## Pt5GeP [P4/mmm]
MACE-MPA-0 (machine-learned potential) results
mean atomic volume: 15.6 Å^3/atom

## GeTe2 [P6_3mc, no. 186]
r2SCAN+rVV10 results
mean atomic volume: 27.3 Å^3/atom

## Ta3Mo5 [Imm2, no. 44]
r²SCAN results
mean atomic volume: 16.4 Å^3/atom

## L12 PtNi3, spins ferromagnetic
OFR2 results
mean atomic volume: 11.7 Å^3/atom

## SiTe [Cmc2_1, no. 36], started as P21
BEEF-vdW results
mean atomic volume: 30.4 Å^3/atom

## AgCuAu2Sn2 [Immm, no. 71], -2% uniaxial strain along [100]
AM05 results
remark: doubtful: it relaxed to a cell whose proportions differ from the given one's by over 8%
mean atomic volume: 18.9 Å^3/atom

## Ba5BiPO2 [Cm, no. 8]
MACE-MPA-0 (machine-learned potential) results
mean atomic volume: 33.5 Å^3/atom

## MoCo2Cu [I4/mmm]
HSE06 results
mean atomic volume: 11.5 Å^3/atom

## Sc2FeCo3 [R-3m], -0.8% biaxial strain in the (0001) plane
PBEsol results
mean atomic volume: 12.9 Å^3/atom

## NbS2 [R-3m, no. 166], -1% uniaxial strain along [11-20]
HSE06+D3(BJ) results
mean atomic volume: 18.3 Å^3/atom

## Bi6S2Te7 [C2/m, no. 12]
r2SCAN+D3(BJ) results
mean atomic volume: 33.2 Å^3/atom

## Ba6MoW3O18 [R3, no. 146]
PBEsol results
mean atomic volume: 14.5 Å^3/atom

## La3LuSc2O9 [P3m1, no. 156]
PBEsol results
mean atomic volume: 13.7 Å^3/atom

## Ti2Mo5Co [Pmmm]
EAM (force field) results
mean atomic volume: 15.7 Å^3/atom

## TiMnO3 [R3c, no. 161], -0.8% biaxial strain in the (0001) plane
rigid-ion Morse (force field) results
mean atomic volume: 10.6 Å^3/atom
observed: unstrained TiMnO3 (R-3): volume = 10.89 Å³/atom (diffraction)

## MnGe2 [I4/mcm]
CHGNet 0.3.0 (machine-learned potential) results
mean atomic volume: 14.5 Å^3/atom

## ZrTi3S8 [R-3m, no. 166]
HSE06+D3 results
mean atomic volume: 21.0 Å^3/atom

## zinc blende CdSe, +2.25% uniaxial strain along [111]
PET-OMAD-S (machine-learned potential) results
mean atomic volume: 28.4 Å^3/atom
observed: unstrained CdSe (P63mc): volume = 28.05 Å³/atom (diffraction)

## TiZrO4 [C2/m, no. 12], +3% uniaxial strain along [001]
PBEsol results
mean atomic volume: 13.4 Å^3/atom

## LaIrGe2 [Cmcm, no. 63]
PBEsol results
mean atomic volume: 20.4 Å^3/atom

## BaCoBi2 [Cmcm, no. 63], spins alternating (100) planes
r²SCAN results
remark: doubtful: the run may have ended in a false, metastable or unconverged electronic or spin state
mean atomic volume: 29.5 Å^3/atom

## Cd6SnO8 [Fm-3m], at 2 GPa
HSE06 results
mean atomic volume: 13.6 Å^3/atom

## Be2Zn2STe3 [Pmm2, no. 25], at 0.5 GPa
r²SCAN results
mean atomic volume: 23.1 Å^3/atom

## Co2CuAl4 [C2/m, no. 12]
PET-OMat-S (machine-learned potential) results
mean atomic volume: 13.6 Å^3/atom